First-principles data

strontium squarate (P4/m, #83) / DD-r2SCANH with spin-orbit coupling / computed band gap: 4.89 eV
zinc orthosilicate (I-4, #82) / r2SCAN meta-GGA / V/N: 12.1 A^3/atom; vs experiment: Zn2SiO4 (R-3): volume 12.52 Å³/atom (diffraction)
CaRh2Si2 (I4/mmm) / r2SCAN meta-GGA / ρ_ph(300 K) along the best-conducting direction (r2SCAN): 8.04 μΩ-cm / ratio of the largest to the smallest principal resistivity calculated with r2SCAN: 1.63 / phonon contribution to the resistivity at 77 K (Ziman formula, r2SCAN meta-GGA): 1.09 μΩ-cm / phonon-limited temperature coefficient of resistivity α (r2SCAN, 300 K): 0.40 % per K / Drude momentum relaxation time at T = 300 K calculated with r²SCAN: 21.4 fs / intraband plasma energy at the r2SCAN level: 4.59 eV
Mg4HfAl3B4 (P-6m2, #187) / r2SCAN meta-GGA / mass per unit volume: 3.78 g/cm3 / energy relative to competing phases: 76 meV atom⁻¹ / cohesive energy: 4.31 eV/atom / electronic DOS g(E_F): 0.26 per eV per atom
lutetium orthoarsenate (Cmcm, #63) / DFT (PBE) / net magnetization: 0.00 μB per atom
Hg3Te2I2 (C2, #5) / r2SCAN+rVV10 / enthalpy of formation: -0.29 eV/atom
Zr3Ti2Sn4 (P6_3/mcm, #193) / a learned potential, quasi-harmonic to first order, on a structure that the potential relaxed and DFT didn't / α_L (directional avg., 300 K, ML potential): 9.5 ×10⁻⁶ K⁻¹ / average coefficient of linear thermal expansion between 300 and 1000 K from a machine-learned interatomic potential: 9.9 ×10⁻⁶ K⁻¹ / average Grüneisen parameter at 300 K from a machine-learning potential: 1.68 / α_V K_T (300 K, ML potential): 3.18 MPa/K / lattice thermal expansion coefficient (1/a)(da/dT) at 300 K with an ML potential: 9.5 ×10⁻⁶ K⁻¹ / b-axis CTE at 300 K (ML potential): 9.5 ×10⁻⁶ K⁻¹
NaRa7Pt (I4mm) / anisotropic Eliashberg theory in PBEsol / T_c obtained by solving the anisotropic Eliashberg equations: 0.0 K
RbNF6 (R-3, #148) / r2SCAN+rVV10 / mass per unit volume: 3.44 g/cm3 / energy relative to competing phases: 239 meV atom⁻¹ / cohesive energy: 2.22 eV/atom
Li2AlGe (Fm-3m, #225) / r2SCAN meta-GGA / solar absorptance of a flat surface: 27 % / Q_LSP (−ε′/ε″) at 250 nm: 1.13 / reflectance (250 nm): 65 % / daylight transmittance at a film thickness of 10 nm: 12 %
dirhodium trioxide (Pbcn, #60) / r2SCAN meta-GGA / net magnetization: 0.00 μB per atom
BiTaSe2 (P-6m2, #187), wavelength: 633, thickness: 10 / r2SCAN+rVV10 / C*: 13 / solar absorptance of a flat surface: 46 % / visible light transmittance of a 10 nm thick film: 47 % / hyperbolic bandwidth: 0.46 eV
BaY2Se4 (Pnma, #62) / r2SCAN+rVV10 / mass per unit volume: 5.21 g/cm3 / energy relative to competing phases: -74 meV atom⁻¹ / cohesive energy: 5.43 eV/atom; vs experiment: density 5.17 g/cm³ (CaFe2O4 type, X-ray)
RbTlTiO3 (Cmcm, #63) / r2SCAN meta-GGA / static dielectric constant ε_0: 13.8
YCoAl2 (Cmcm, #63) / r2SCAN meta-GGA / enthalpy of formation: -0.49 eV/atom
NaHg (I4/mmm, #139) / DFT (PBEsol) / mass per unit volume: 7.50 g/cm3 / electronic DOS g(E_F): 0.43 per eV per atom
ullmannite nickel antimonide sulfide / r2SCAN+rVV10 / mass per unit volume: 6.84 g/cm3 / energy relative to competing phases: -25 meV atom⁻¹ / cohesive energy: 3.97 eV/atom / electronic DOS g(E_F): 0.40 per eV per atom; vs experiment: density 6.7 g/cm³ (ullmannite)
KSr2IO6 (R-3, #148) / r2SCAN, of the electrons alone, at long wavelengths / linear birefringence: 0.004 / optical refractive index: 1.761
YbHF (P-62m, #189) / r2SCAN meta-GGA / computed band gap: 0.82 eV
cobaltic fluoride (R-3c, #167) / r2SCAN meta-GGA / enthalpy of formation: -2.16 eV/atom; vs experiment: formation enthalpy -790.36 kJ/mol (298.15 K, fluorination reaction calorimetry)
Na2SrZrF8 (I422, #97) / r2SCAN meta-GGA / V/N: 13.6 A^3/atom
ordered In0.5Al0.5N (Pmc2_1, #26) / r2SCAN, for one domain at 0 K / absolute c-axis piezoelectric strain coefficient d_33: 5.2 pC/N
orthorhombic CZSiS / HSE06 hybrid DFT / computed minimum direct energy gap: 2.64 eV / mass per unit volume: 3.95 g/cm3 / energy relative to competing phases: -24 meV atom⁻¹; vs experiment: smallest direct gap 3.39 eV (wurtz-stannite, single crystal, E perpendicular to c, extrapolated to 0 K, piezoreflectance), density 3.964 g/cm³ (orthorhombic, calculated from X-ray cell)
LuAuTe2 (P-42_1m, #113) / r2SCAN+rVV10 (remark: without LO-TO splitting) / highest-frequency Γ mode without LO–TO splitting: 160 cm⁻¹